DFT results

Compound	Space group	Case	Theory	Remark	Result	experiment
KCaNi₄P₄	P4/mmm	-	DFT-r2SCAN	-	net magnetic moment μ 0.00 μB/atom	-
Ni₂FeSb	P4/nmm	-	DFT-r2SCAN	the magnetic order is undecided	net magnetic moment μ 0.88 μB/atom	-
MgNi₂Ge₂	P-3m1	-	DFT-HSE06	-	ρ_calc 6.58 g cm⁻³; energy relative to the most stable decomposition products 36 meV atom⁻¹	-
Zn₃AsTe₂	Cmc2₁	-	DFT-r2SCAN	-	volume 26.1 Å3/atom	-
TaW3	Cmcm	-	DFT-r2SCAN	-	volume 16.3 Å3/atom	-
SrO₂	I4/mmm	-	a calculation of effective masses (r2SCAN on HSE06's structure, without spin-orbit coupling)	-	magnitude of the exchange splitting of the conduction band edge 0.00 eV; energy separation to the next conduction band at the CBM 1.15 eV; smallest energy separation to the next band among states near the valence band maximum 0.00 eV; minimum eigenvalue of the hole effective-mass tensor 1.44 m0; maximum eigenvalue of the hole effective-mass tensor 4.98 m0; absolute VBM offset between spin channels 0.00 eV	-
Ga₃₂As₇P₂₄Cl	P-43m	(221) face	DFT-r2SCAN	-	surface formation energy 0.94 J/m2	-
Ra4ThO6	R-3c	-	DFT-r2SCAN	-	volume 21.5 Å3/atom	-
NiPtGeSi	P2₁/m	(001) face, slab: large	DFT-r2SCAN	-	DFT-r2SCAN H₂O adsorption energy -0.41 eV; DFT-r2SCAN NH₃ adsorption energy -0.70 eV; r2SCAN adsorption energy difference (H₂O minus NH₃) 0.30 eV	-
alpha-Al₂O₃	R-3c	(11-23) face	DFT-r2SCAN	-	surface formation energy 2.16 J/m2	Al2O3 (R-3c): mean surface energy = 1 J/m² (from equilibrium with liquid nickel, sessile drop)
Li₂PbZn₃O₆	P31m	-	r2SCAN+rVV10	-	formation energy -1.61 eV per atom	-
Ra₃BaSrO(O₂)₄	P4/nmm	(001) face	HSE06, as a correction to r2SCAN	-	depth of the HSE06 conduction band minimum below the vacuum level 1.18 eV	-
BaAgScTe₃	Cmcm	-	DFT-r2SCAN	-	volume 31.0 Å3/atom	-
BaLa₆ThAs₇O	P4/mmm	-	r2SCAN+rVV10	-	ρ_calc 6.40 g cm⁻³; energy relative to the most stable decomposition products 121 meV atom⁻¹; cohesive energy 5.51 eV per atom; density of states at the Fermi level 0.19 per eV per atom	-
Zr	Fm-3m	no spin	DFT-r2SCAN	-	volume 23.3 Å3/atom	Zr (Im-3m): volume = 23.72 Å³/atom (diffraction)
Sr₂Ca₃As₃	P6₃/mcm	-	r2SCAN+rVV10	the magnetic order is undecided	maximum local moment m_max 0.06 μB; saturation magnetisation μ_0M_s 0.05 T; magnitude of the spin polarisation of the Fermi-level density of states 4 %	-
V₂O₅	P4/nmm	-	r2SCAN+U	-	computed electronic band gap 1.30 eV	V2O5 (Pmmn): band gap = 2.06 eV (powder, diffuse reflectance)
Nb4WCN4	C2	-	DFT-r2SCAN	-	volume 10.8 Å3/atom	-
V₂Si₄O₁₃	P1	(1-10) face	DFT-r2SCAN	may be polar	surface formation energy 1.35 J/m2	-
Lu₂UO₆	P4₂/mnm	-	DFT-r2SCAN	-	ρ_calc 8.93 g cm⁻³; energy relative to the most stable decomposition products 43 meV atom⁻¹; cohesive energy 7.11 eV per atom	-
Nb₁₂InPbSi₄C₆	P-6	-	r2SCAN, at 300 K with vibrations	-	mean atomic volume at room temperature (r²SCAN, lattice vibrations included) 14.81 Å3/atom	-
TaVMo₄	Cmmm	(131) face	DFT-r2SCAN	-	surface formation energy 3.01 J/m2	-
InGaTe₂	Cm	-	DFT-HSE06	-	computed electronic band gap 1.64 eV	-
Ti4VC2N3	R-3m	-	DFT-r2SCAN	-	formation energy -1.49 eV per atom	-
CdZn₂F₆	P4₂/mnm	-	DFT-r2SCAN	-	net magnetic moment μ 0.00 μB/atom	-
SnGe₂S₅	R3m	-	r2SCAN+rVV10	-	ρ_calc 3.64 g cm⁻³; energy relative to the most stable decomposition products 41 meV atom⁻¹; cohesive energy 3.76 eV per atom	-
YRu₂	P6₃/mmc	helium interstitial	DFT-r2SCAN	-	change in total magnetic moment of the cell on adding one He atom 0.00 μB	-
RaPo	Fm-3m	(100) face	r2SCAN+rVV10	-	electron affinity χ from a semilocal functional 2.42 eV; semi-local DFT ionization potential (IP) 4.41 eV	-
Bi₁₁PtTa₃MoO₂₈	P1	-	DFT-r2SCAN	-	ρ_calc 9.13 g cm⁻³; energy relative to the most stable decomposition products 55 meV atom⁻¹; cohesive energy 4.94 eV per atom	-
ZrTi2C2	R-3m	-	DFT-r2SCAN	-	formation energy -0.80 eV per atom	-
Ba₂TaVO₆	I4/mmm	ion: H, by: interstitial, directions: 3	a learned potential (on structures that it relaxed and DFT didn't)	-	3D migration barrier of interstitial H (machine-learning potential) 0.68 eV	-
HgZn2Se3	Cc	-	r2SCAN+rVV10	-	net magnetic moment μ 0.00 μB/atom	-